As measured, LaPdBi (F-43m) has a band gap of 0.05 eV (polycrystal, Arrhenius slope of high-temperature resistivity). r2SCAN gives LaPdBi (space group F-43m) a calculated band gap of 0.37 eV. r2SCAN+rVV10 gives vacancy-ordered double perovskite Br6PtRb2 (space group Fm-3m) a V/N of 30.8 Å³/atom.